Calculated properties

When Zr3Mo [Immm, orthorhombic] is calculated with HSE03, the theoretical band gap is 0.00 eV.

We ran ωB97X on half-Heusler TiPtGe (at a pressure of 12 GPa) and found that its theoretical band gap is 5.87 eV.

When MoGaSb [I4mm, tetragonal] is calculated with r2SCAN, the theoretical band gap is 0.00 eV.

We ran HSE06 on TaIr5 [P2/m, monoclinic] and found that its theoretical band gap is 0.00 eV.

When AcRhH6 [R-3m, rhombohedral] (-2% equibiaxial strain in (0001)) is calculated with sX-LDA, the theoretical band gap is 2.67 eV.

We ran GW (G0W0 from HSE06) on ordered In0.75Al0.25Sb [Pmm2, orthorhombic] and found that its theoretical band gap is 0.91 eV.

We ran HSE06 on Ti2CuAl9 [P-3m1, trigonal] and found that its theoretical band gap is 0.00 eV.

When Zn3InAlSe3S3 [P1] is calculated with PBEsol+D3(BJ), the theoretical band gap is 1.53 eV.

When La5Ag [P4/mmm, tetragonal] (+3% equibiaxial strain in (110)) is calculated with HSE06, the theoretical band gap is 0.00 eV.

We ran PBEsol on cubic MnZrF6 [Fm-3m] and found that its theoretical band gap is 2.38 eV.

When Ta2V3Mn [R-3m, rhombohedral] is calculated with AM05, the theoretical band gap is 0.00 eV.

When rock-salt ScN [Fm-3m] (-3% biaxial strain in the (110) plane) is calculated with OFR2, the theoretical band gap is 0.00 eV. Measurements on unstrained ScN (Fm-3m) find a band gap of 0.9 eV.

We ran HSE06 on marcasite-type FeSe2 [Pnnm] (+3% biaxial strain in the (010) plane, other dimensions held) and found that its theoretical band gap is 1.64 eV. In the lab, unstrained FeSe2 (orthorhombic, Pnnm) shows a band gap of 1.0 eV.

We ran PBEsol on wurtzite GaP [P63mc, hexagonal] (biaxially strained by -2.25% in the (11-20) plane, cell otherwise fixed) and found that its theoretical band gap is 1.02 eV. In experiments on GaP (P63mc), the band gap is 2.19 eV (nanostructure, film, 10 K, photoluminescence excitation).

We ran r2SCAN on Ti4HfRu [P4/mmm] and found that its theoretical band gap is 0.00 eV.

We ran PBEsol+SOC on Ba2AuAs [R3m, rhombohedral] and found that its theoretical band gap is 0.61 eV.

We ran HSE06 on KYS2 [R-3m] and found that its theoretical band gap is 3.32 eV. In the lab, KYS2 (R-3m) shows an optical gap of 4.01 eV (at room temperature, from photoluminescence excitation spectra, on an Eu-doped single crystal).

When InAl3Ga2N6 [Cm, monoclinic] (+3% equibiaxial strain in (001)) is calculated with PBEsol, the theoretical band gap is 1.99 eV.

When Lu2IClBr4 [P1] is calculated with r²SCANh+SOC, the theoretical band gap is 4.52 eV.

We ran r²SCAN-L on MgNb2Ti [P4/mmm, tetragonal] and found that its theoretical band gap is 0.00 eV.

When Zn3S2Se [Cmc21, orthorhombic] is calculated with HSEsol, the theoretical band gap is 2.96 eV.

When Ti2NbSe6 [R-3, rhombohedral] is calculated with HSE12s, the theoretical band gap is 0.00 eV.

When ordered Cd0.5Zn0.5S [I-42d, tetragonal] (in the unit cell of MgZnS2) is calculated with HSE12s, the theoretical band gap is 2.92 eV.

We ran PBEsol on Si3GeSn2 [Imm2, orthorhombic] and found that its theoretical band gap is 0.00 eV.

We ran HSE06 on RbAgTe [P-6m2, hexagonal] (in the unit cell of CsAgTe) and found that its theoretical band gap is 1.05 eV.

When Al7P3As4 [R3m] (on the lattice of Ga7P3As4) is calculated with r2SCAN, the theoretical band gap is 1.60 eV.

We ran PBEsol+SOC on Au3Pd [P63/mmc, hexagonal] and found that its theoretical band gap is 0.00 eV.

When BaFeSO [P21/m, monoclinic] is calculated with HSE06, the theoretical band gap is 2.77 eV.

We ran PBEsol on TaNbMn [Ima2, orthorhombic] and found that its theoretical band gap is 0.00 eV.

When MgAlNS [P4/mmm] is calculated with r²SCANh, the theoretical band gap is 1.32 eV.

When Hf2PdN [R-3m, rhombohedral] is calculated with HSE12+SOC, the theoretical band gap is 0.00 eV.

We ran r²SCANh on chalcopyrite AgAlS2 [I-42d] and found that its theoretical band gap is 3.17 eV. Measurements on it find a band gap of 3.13 eV (chalcopyrite).